First-principles data

| crystal | theory | atomic volume [Å³/atom] | lab value |
|---|---|---|---|
| wurtzite SiC | PBEsol+D3(BJ) | 10.3 | volume 10.34 Å³/atom (diffraction) |